| Formula | Symmetry | Case | Method | Remark | Result | lab value |
|---|---|---|---|---|---|---|
| LaPdZnGe2 | I-4m2 | neutral Ge vacancy, 25-atom cell, from the pure elements | HSE06 hybrid DFT | doubtful: it includes the strain energy of another functional's geometry | formation energy 1.84 eV | - |
| Ni4Cu3Zn | No. 139 | (100) slab, 9.9-Å-thick slab | SOGGA | doubtful | density of states N(E) averaged over approximately E_F ± 0.2 eV 1.452 states/eV per atom | - |
| MgSc3Ni2 | No. 123 | (110) slab, 8.9-Å-thick slab | DFT-LDA | doubtful: it includes the strain energy of another functional's geometry | surface energy per unit area 1.35 J/m² | - |
| SnGe3S2Se2 | No. 160 | - | GGA-PBEsol | - | cell length a 3.905 Å; unit-cell parameter c 39.38 Å; calculated density 5.351 g/cc; nearest-neighbor distance averaged over all atoms 2.666 Å; minimum interatomic distance 2.592 Å | - |
| Ba2Pt3Zn6 | P-62m | - | PET-MAD-S 1.6 (machine-learned potential) | without LO-TO splitting | ω_max(Γ) 206 1/cm | - |
| Mg4Ag5AuInHg | No. 10 | - | PET-MAD-S 1.6 (machine-learned potential) | - | V/N 18.3 Å3/atom | - |
| CoCu3Al4 | P4/mmm | (110) surface, 6.2 Å film | MACE-MPA-0 (machine-learned potential) | - | surface energy per unit area 1.21 J/m² | - |
| Co2AgCu4 | No. 160 | substitutional gold on the cobalt site (AuCo) (site 1 of 2), 25% Au substitution | DFT-LDA | - | density of states N(E) averaged over approximately E_F ± 0.4 eV 0.672 states/eV per atom; spin polarization P close to the Fermi level -50.92 %; net spin magnetisation per cell 4.524 Bohr magnetons; maximum local spin moment 1.505 Bohr magnetons | - |
| BeGeN2 | I-42d | (110) surface, 7.4 Å film | HSE06 hybrid DFT | - | calculated direct band gap 3.148 eV | bulk BeGeN2 (Pmc21): band gap 4.9 eV (powder, diffuse reflectance) |
| Sr2SbBr | - | (001)-oriented slab, ~10 Å thick ({100} of the parent cubic lattice), outermost Sb replaced by P | HISS | - | E_vac − E_CBM 1.95 eV | - |
| HfZrSe2Te2 | No. 164 | neutral zirconium vacancy (VZr), 48-atom supercell, referenced to the pure elements | HSE06+D3(BJ) | doubtful: it includes the strain energy of another functional's geometry | formation energy 5.72 eV | - |
| Pd5Ag3 | No. 69 | (110) slab, 4.5-Å-thick slab | r2SCAN meta-GGA | - | vacuum work function 4.98 eV | - |
| PtMn | P4/mmm | Ta substituting for Mn, 1 in 16 | HSE06 hybrid DFT | doubtful: it includes the strain energy of another functional's geometry | ΔE_sub 0.08 eV | - |
| Ca8BiSb5 | No. 82 | neutral calcium self-interstitial (Ca_i), simulation box of 28 atoms | DFT-LDA | - | density of states N(E) averaged over approximately E_F ± 0.4 eV 0.442 states/eV per atom | - |
| Mg3HfNi4 | No. 123 | (110) slab, 8.7-Å-thick slab | HSE06 hybrid DFT | doubtful: it includes the strain energy of another functional's geometry | surface energy per unit area 1.34 J/m² | - |
| La3Rh18Ga2Si10 | No. 5 | widely separated impurity pair | HSE06 hybrid DFT | - | density of states N(E) averaged over approximately E_F ± 0.4 eV 0.276 states/eV per atom | - |